Computed values

When 8H-ZnS [P63mc] (at 6 GPa) is calculated with DFT (LDA), the volume is 17.5 Å³/atom. Experiment gives ZnS (8-layer polytype, P63mc) at ambient pressure a volume of 19.71 Å³/atom (diffraction).

When rock-salt BaO [Fm-3m] (+1.2% biaxial strain in the (001) plane) is calculated with DFT-PBEsol, the volume is 21.0 Å³/atom.

When Hg3MgSeTe3 [R3m] (+1.6% biaxial strain in the (0001) plane) is calculated with HISS, the theoretical E_gap is 0.52 eV.

When NiPtZr2Ge2 [R3m] is calculated with hybrid DFT (HSE06), the enthalpy of formation is -1.03 eV per atom.

When AlIn2Sc2N5 [R3m] is calculated with DFT (r2SCAN) (remark: without LO-TO splitting), the ω_max(Γ) is 679 cm-1.

We ran mBEEF on AlNiCaSi2 [I-4m2] (on the lattice of CaPdAlSi2) and found that its theoretical E_gap is 0.00 eV.

When In2LaSbTe6 [Pm] is calculated with rVV10, the bulk modulus K is 29 GPa.

When Cu3AgNi [R3m] is calculated with PBEsol+DMFT, the theoretical E_gap is 0.00 eV.

We ran PET-MAD-S 1.6 (machine-learned potential) on Th4N4I3Br [I4mm] and found that its elastic stiffness constant C44 is 8.56 GPa, its Poisson's ratio (Voigt–Reuss–Hill average) is 0.165, its polycrystalline longitudinal sound velocity is 2.754 km s⁻¹, its shear sound speed (polycrystalline) is 1.744 km s⁻¹ and its Debye characteristic temperature from elastic data is 191.4 K.

We ran DFT-PBEsol on Ru2SrO6 [P-31m] (+0.75% shear strain between [1-100] and [0001]) and found that its minimum optical phonon frequency ω_min at the Γ point (imaginary modes negative) is 104.5 cm-1.

We ran SG4 on Y3RuAl3Si2 [P-62m] and found that its bulk modulus K is 103 GPa.

We ran PET-OMat-S (machine-learned potential) on W6IrAl [Pm-3] and found that its G_Hill is 137.4 GPa, its VRH-averaged elastic modulus E is 352.4 GPa, its elastic stiffness constant C11 is 553.3 GPa, its elastic stiffness constant C12 is 128.5 GPa, its elastic stiffness constant C44 is 101.9 GPa and its Poisson's ratio (Voigt–Reuss–Hill average) is 0.282.

We ran DFT-PBEsol on GaIn2AsPSb [Cm] and found that its volume is 27.2 Å³/atom.

When PtTi2Si2 [P4/mbm] is calculated with TPSS, the near-Fermi-level density of states (DOS, window half-width ≈ 0.2 eV) is 0.606 states/eV per atom.

We ran r2SCAN+D3(BJ) on 1T-PtS2 [P-3m1] (+2.25% shear strain between [1-100] and [0001]) and found that its strain energy per atom is 0.754 meV per atom and its shear component of the stress tensor is 0.561 GPa.

We ran DFT (r2SCAN) on LaSeO3Cl [P21/m] (remark: doubtful: two programs disagree under PBEsol) and found that its CBM effective mass is 2.68 mₑ.

We ran PET-OMAD-S (machine-learned potential) on V2RbCsN4 [F-43m] (+2% uniaxial strain along [110]) and found that its minimum optical phonon frequency ω_min at the Γ point (imaginary modes negative) is 47.51 cm-1.

When Bi2LaAs [C2/m] is calculated with HISS, the volume is 28.1 Å³/atom.

When Zn4HgCdS4Se2 [Cm] is calculated with TM, the theoretical E_gap is 1.00 eV.

When AgIrS2 [P-3m1] (on the lattice of NaIrS2) is calculated with DFT (r2SCAN) (remark: without LO-TO splitting), the ω_max(Γ) is 327 cm-1.

We ran DFT-PBEsol on Ca2MgNAs [P4/mmm] and found that its enthalpy of formation is -1.06 eV per atom.

When PtPd2Au [P4/mmm] (on the lattice of PtPd2Cu) is calculated with PBEsol+SOC, the theoretical E_gap is 0.00 eV.

When AlAgO2 [Pna21] is calculated with DFT (LDA), the volume is 12.1 Å³/atom. In experiments on AlAgO2 (Pna21), the volume is 12.73 Å³/atom (diffraction).

When γ-Si3N4 [Fd-3m] (+5.4% shear strain between [001] and [110]) is calculated with GFN1-xTB (tight binding), the strain energy per atom is 16.87 meV per atom and the shear component of the stress tensor is 11.08 GPa.

We ran DFT-PBEsol on In2Cu4TiMg [P4/mmm] and found that its minimum optical phonon frequency ω_min at the Γ point (imaginary modes negative) is 41.21 cm-1, its basal-plane resistivity due to electron-phonon scattering at 300 K is 22.11 μΩ·cm, its 300 K lattice-scattering resistivity along c is 14.75 μΩ·cm, its λ_e-ph is 0.275 and its electron mean free path λ (300 K) is 8.962 nm.

We ran hybrid DFT (HSE06) on GaInAsP [I212121] and found that its theoretical E_gap is 1.34 eV.

We ran DFT (LDA) on BiAuAs [P3m1] and found that its volume is 22.6 Å³/atom.

We ran hybrid DFT (HSE06) on CuRhMo [Imm2] (remark: without LO-TO splitting) and found that its ω_max(Γ) is 252 cm-1.

When GaVTa [Imma] (-1% biaxial strain in the (100) plane) is calculated with HSE12s, the volume is 14.9 Å³/atom.

We ran PET-OMAD-S (machine-learned potential) on ScRbTe2 [P63/mmc] (remark: without LO-TO splitting) and found that its ω_max(Γ) is 240 cm-1.

We ran DFT (LDA) on SrAl2Y [Fm-3m] and found that its near-Fermi-level density of states (DOS, window half-width ≈ 0.2 eV) is 0.629 states/eV per atom, its average electron speed at the Fermi level is 4.745 10⁵ m/s, its G_Hill is 31.61 GPa, its VRH-averaged elastic modulus E is 78.78 GPa, its elastic stiffness constant C11 is 68.93 GPa and its elastic stiffness constant C12 is 43.19 GPa.

When TiZrSi2O8 [I-4m2] is calculated with MS1, the mixing energy relative to ZrSiO4 and TiSiO4 in the I41/amd structure is 20.59 meV per atom.